{"compound": "GaAl3N3P", "space_group": "Amm2", "system": "-1.5% uniaxial strain along [010]", "method": "HSE06 hybrid DFT", "calculated minimum direct band gap [eV]": 0.451}
{"compound": "Cu₂InScSe₃S", "space_group": "P1", "system": "lattice parameters set to Cu₂InAlSe₃S values", "method": "rSCAN", "calculated minimum direct band gap [eV]": 1.368}
{"compound": "Rb2MgSnSe4", "space_group": "I-4", "method": "HSE06 hybrid DFT", "calculated minimum direct band gap [eV]": 2.807}
{"compound": "tungstenite (tungsten disulphide)", "space_group": "P6₃/mmc", "system": "-4.5% strain along the [11̄00] axis, no transverse cell relaxation", "method": "HSE06+D3(BJ)", "calculated minimum direct band gap [eV]": 2.610, "measured": "unstrained WS2 (P63/mmc): smallest direct gap = 1.97 eV (spectroscopic ellipsometry)"}